First-principles data

Lu<sub>2</sub>YLa<sub>3</sub>Se<sub>3</sub>S<sub>3</sub> [Cm] was studied in HSE12s, where its mean atomic volume equals 23.9 Å3/atom. Within SevenNet-l3i5 (machine-learned potential), NaLuAs2O7 [C2] is found to have a mean atomic volume of 14.4 Å3/atom. TaRbSe<sub>2</sub> [P-6m2] was studied in DFT-LDA, where its mean atomic volume equals 22.2 Å3/atom. YTeF [P6<sub>3</sub>mc] was studied in r2SCAN meta-GGA, where its mean atomic volume equals 24.2 Å3/atom. Ti6PtAu [Pm-3] was studied in r2SCAN meta-GGA, where its mean atomic volume equals 16.1 Å3/atom. Hf<sub>2</sub>VS<sub>2</sub>Se<sub>4</sub> [C2] was studied in rVV10, where its mean atomic volume equals 23.3 Å3/atom. α-Al<sub>4</sub>SiC<sub>4</sub> (+2.25% strain applied along the [11-20] axis) was studied in DFT-LDA, where its mean atomic volume equals 11.0 Å3/atom. As measured, unstrained Al4SiC4 (P63mc) has a volume of 11.20 Å³/atom (298 K, diffraction). Within HISS, BaAg3Ge [I4mm] is found to have a mean atomic volume of 24.4 Å3/atom. Within HISS, RhNaSe<sub>2</sub> [R-3m] is found to have a mean atomic volume of 20.2 Å3/atom. AuSbS2 [P-1] was studied in DFT (PBEsol), where its mean atomic volume equals 25.3 Å3/atom. Pd<sub>2</sub>Na [Fd-3m] was studied in optB88-vdW, where its mean atomic volume equals 18.3 Å3/atom. Within DFT (PBEsol), Pd<sub>3</sub>CoMn<sub>2</sub>Ti<sub>3</sub>Zr<sub>3</sub> [Cmm2] (remark: doubtful: it relaxed to a cell whose proportions differ from the given one's by over 8%) is found to have a mean atomic volume of 15.2 Å3/atom. PbSnIn<sub>2</sub> [F222] was studied in HSE06 hybrid DFT, where its mean atomic volume equals 28.1 Å3/atom. sphalerite-type CdTe (biaxially strained by -2% in the (111) plane) was studied in WC, where its mean atomic volume equals 33.1 Å3/atom. Measurements on unstrained CdTe (F-43m) find a volume of 34.01 Å³/atom (diffraction). Within r2SCAN meta-GGA, 8H-SiC [P63mc] (+1% biaxial strain in the (0001) plane) is found to have a mean atomic volume of 10.5 Å3/atom. When unstrained SiC (8-layer polytype, P63mc) is measured, the volume is 10.34 Å³/atom (diffraction). Within GAM, hexagonal close-packed V is found to have a mean atomic volume of 13.9 Å3/atom. Experimentally, V (Im-3m) has a volume of 13.85 Å³/atom (diffraction). MgCuO2 [P4/mmm] was studied in DFT (PBEsol), where its mean atomic volume equals 10.0 Å3/atom. AuNa [Fm-3m] was studied in LC-ωPBE, where its mean atomic volume equals 26.6 Å3/atom. Ta<sub>2</sub>NbZrGe<sub>2</sub> [P4mm] was studied in HSEsol, where its mean atomic volume equals 17.4 Å3/atom. CoI<sub>3</sub> [R-3] (pressurized to 3 GPa) was studied in rVV10, where its mean atomic volume equals 28.5 Å3/atom. Within r2SCAN meta-GGA, Mg2STe [P3m1] is found to have a mean atomic volume of 27.7 Å3/atom. Co2AlSi [Fm-3m] (+1.6% biaxial strain in the (110) plane) was studied in HSE06 hybrid DFT, where its mean atomic volume equals 11.0 Å3/atom. Within HSE06 hybrid DFT, NiGe [P6/mmm] is found to have a mean atomic volume of 13.8 Å3/atom. Experimentally, NiGe (Pnma) has a volume of 13.40 Å³/atom (diffraction). TlNa<sub>2</sub>PSe<sub>4</sub> [I-42m] was studied in r2SCAN meta-GGA, where its mean atomic volume equals 28.4 Å3/atom.